Simulation summary

compound, space group, functional, result, experiment
CsFe(SeO3)(SeO4), R32, r2SCAN+U, largest spin moment within a sphere 3.98 μB; best other order less best altermagnet -13 meV per magnetic atom, -
IrRh2Fe, "Cmmm, no. 65", r2SCAN, largest spin moment within a sphere 3.33 μB, -
In3Mn2Sc4C3, "C2/c, no. 15", r2SCAN, largest spin moment within a sphere 2.99 μB; best other order less best altermagnet -260 meV per magnetic atom, -
Sr2TiMoO6, C2/m, r2SCAN+U, largest spin moment within a sphere 1.02 μB, -
Ga2CrSb2, "Ibam, no. 72", r2SCAN, largest spin moment within a sphere 2.38 μB, "Ga2CrSb2 (orthorhombic Iba2): ordered moment 1.5 μB (ceramic, for Cr, SQUID magnetometry)"
KMnCl4, C2/c, r2SCAN+U+rVV10, largest spin moment within a sphere 3.75 μB, -
Fe2CrV, "Cmm2, no. 35", r2SCAN, largest spin moment within a sphere 2.51 μB, -
NiFe2ScC, "P4/mmm, no. 123", r2SCAN, largest spin moment within a sphere 1.99 μB; best other order less best altermagnet -19 meV per magnetic atom, -